First-principles data

We ran DFT (PBEsol) on tetragonal IrGaAl4 [#141] and found that its V/N is 17.4 Å^3/atom.
We ran DFT (PBEsol) on orthorhombic Hf6ReW2Pt3 [#65] and found that its V/N is 17.6 Å^3/atom.
When ZnCdSn2Sb4 [I-4] is calculated with WC, the V/N is 32.4 Å^3/atom.
When orthorhombic Mg5VRh6 [#65] is calculated with DFT (PBEsol), the V/N is 14.4 Å^3/atom.
When Sc5As4Se [Immm] is calculated with MACE-MPA-0 (machine-learned potential), the V/N is 20.6 Å^3/atom.
We ran Stillinger-Weber (force field) on Cd3Zn3Te2S2Se2 [Cm] and found that its V/N is 26.0 Å^3/atom.
When trigonal NaCu4S4 [#164] is calculated with PET-OMat-S (machine-learned potential), the V/N is 17.1 Å^3/atom.
When rhombohedral BiScTe3 [#160] is calculated with rev-vdW-DF2, the V/N is 31.4 Å^3/atom.
We ran DFT (PBEsol) on monoclinic CrTi2Te4 [#12] and found that its V/N is 22.6 Å^3/atom.
We ran r2SCAN+D3(BJ) on orthorhombic GeSSe [#25] and found that its V/N is 24.3 Å^3/atom.
We ran PET-MAD-S 1.6 (machine-learned potential) on monoclinic Pd3AuCu2Sn8 [#6] and found that its V/N is 21.3 Å^3/atom.
We ran PET-MAD-S 1.6 (machine-learned potential) on orthorhombic NaLi2AsO4 [#31] and found that its V/N is 11.3 Å^3/atom.
We ran r2SCAN+rVV10+SOC on WReSSe3 [Pmn21] and found that its V/N is 19.7 Å^3/atom.
We ran MEAM (force field) on Ti3Pd4 [I4/mmm] and found that its V/N is 15.4 Å^3/atom.
We ran rev-vdW-DF2 on monoclinic Ta3Nb2VN3 [#8] and found that its V/N is 12.9 Å^3/atom.
Experimentally, Pt (Fm-3m) has a volume of 15.08 Å³/atom (diffraction). When tetragonal Pt [#139] is calculated with DFT (r2SCAN), the V/N is 15.5 Å^3/atom.